First-principles data

According to SevenNet-0 (machine-learned potential), the FeNi3ZnAl3 (110) surface [P4mm] (8.3 Å film) has a surface energy of 1.4 J/m2.
According to PBE, TiSb2 [I4/mcm] has a volume of 22 Å³/atom. Measurements on TiSb2 (I4/mcm) find a volume of 21.42 Å³/atom (293 K, diffraction).
According to HSE06, the wurtzite InSb (11-20) surface (9.2 Å film) has an electron affinity of 3.5 eV. When InSb (F-43m) is measured, the electron affinity is 4.59 eV.
According to RPBE, TiGa3O6 [R3] has a net moment of 0.1 μB/atom.
According to HSE06, the MgZn2Te3 (11-20) surface [P3m1] (8.9 Å film) has an electron affinity of 3.2 eV.
At the PBEsol level, a neutral niobium interstitial in ScPb2NbO6 [Amm2] (30-atom cell, from the pure elements) (remark: doubtful: it includes the strain energy of another functional's geometry) shows a defect formation energy of 3.7 eV.
At the PBE level, Sr2CaReS6 [I4/m] shows a volume of 24 Å³/atom.
At the PBE level, TaSnS2 [P63/mmc] (remark: doubtful) shows a density of states within about 0.4 eV of the Fermi level of 0.335 states/eV per atom.
According to PBE, the Co2GeSi (100) surface [P21] (4.5 Å film) has a work function of 4.5 eV.
At the LDA level, NbWMo2S8 [P1] shows a density of states within about 0.4 eV of the Fermi level of 0.239 states/eV per atom.
At the HSE06 level, a thin film exposing the (001) face of Sr2CuO4 (about 12 Å thick (on the ordered crystal's own axes), with Ba for the outermost Sr) (remark: doubtful: this k-mesh is coarse for a metal) shows a work function of 3.6 eV.
At the PBEsol level, the (11-20) surface of Zn2SeTe [R3m] (8.3 Å film) shows a computed smallest direct gap of 1.728 eV. Measurements on bulk ZnSe0.5Te0.5 (alloy, F-43m) find a band gap of 2.3 eV.